Calculated properties

| Crystal | Symmetry | System | Functional | Remark | Volume per atom [A^3/atom] | lab value |
|---|---|---|---|---|---|---|
| TaCo2Al5 | I4/mmm | at 1.5 GPa | HISS+SOC | - | 13 | - |
| Cu3Ga | Fm-3m | - | LAK | - | 13 | - |
| IrCo4Ni3 | P3m1 | - | hybrid DFT (HSE06) | - | 12 | - |
| AuSn4Sb | R-3m | - | r2SCAN+SOC | - | 28 | - |
| Ni5Ag3In4 | P3m1 | - | r2SCAN-L | - | 16 | - |
| SnBr2 | P-3m1 | - | r2SCAN+rVV10 | - | 34 | - |
| C15 EuRh2 | - | -1.2% biaxial strain in the (001) plane | MACE-MPA-0 (machine-learned potential) | - | 19 | unstrained EuRh2 (Fd-3m): volume 17.73 Å³/atom (diffraction) |
| Ti3C2As | P63/mmc | -2% biaxial strain in the (10-10) plane | DFT (r2SCAN) | - | 12 | - |
| SrP6 | Fddd | at 1 GPa | DFT-PBEsol | - | 19 | - |
| Li8SnSiO8 | Amm2 | - | DFT-PBEsol | - | 10 | - |
| Zr6VCrMn8 | I4/mmm | - | PET-OMat-S (machine-learned potential) | - | 15 | - |
| RhPb2 | Fm-3m | - | PET-OMat-S (machine-learned potential) | - | 25 | RhPb2 (I4/mcm): volume 21.64 Å³/atom (diffraction) |
| MnCo2Zn | R-3m | - | DFT-PBEsol | not the ground state; doubtful | 11 | - |
| FePd2Se2 | Ibam | -2.4% uniaxial strain along [010] | DFT (r2SCAN) | doubtful | 17 | - |
| Ta4Fe3 | P6/mmm | - | DFT (r2SCAN) | - | 15 | - |
| Ir2Pt7 | P-31m | - | AM05 | - | 15 | - |